HfSi2O6 in C222, #21
functional: GGA-PBE
mean atomic volume: 17.3 Å³ per atom

HfAl2MgO6 in P-3m1, #164
functional: r²SCAN
mean atomic volume: 10.5 Å³ per atom

GaInS3 in R-3, #148
functional: MACE-MPA-0 (machine-learned potential)
mean atomic volume: 20.7 Å³ per atom

Ge3Si3N8 in C2
functional: GGA-PBE
mean atomic volume: 10.7 Å³ per atom

HgZnSTe in R3m, at 6 GPa
functional: revPBE+D3(BJ)
mean atomic volume: 24.3 Å³ per atom

AgS3 in Im-3m
functional: PET-OMat-S (machine-learned potential)
mean atomic volume: 17.5 Å³ per atom

BN in P-6m2, #187, under uniaxial strain of +1% in the [11-20] direction
functional: LDA
mean atomic volume: 8.5 Å³ per atom
measured: unstrained BN (F-43m): volume 5.91 Å³/atom (diffraction)

WSiC2 in P63mc, -1.2% biaxial strain in the (10-10) plane
functional: PET-MAD-S 1.6 (machine-learned potential)
mean atomic volume: 11.3 Å³ per atom

wurtzite CdSe
functional: AM05
mean atomic volume: 29.0 Å³ per atom
measured: volume 28.05 Å³/atom (diffraction)

Ti4CN3 in Pm-3m, #221, under 7.5 GPa
functional: GGA-PBEsol
mean atomic volume: 9.2 Å³ per atom

NbTaTiN3 in C2/c, #15
functional: GGA-PBE
mean atomic volume: 10.4 Å³ per atom

Co2Ni2GeSi3 in Pm
functional: SevenNet-l3i5 (machine-learned potential)
mean atomic volume: 12.3 Å³ per atom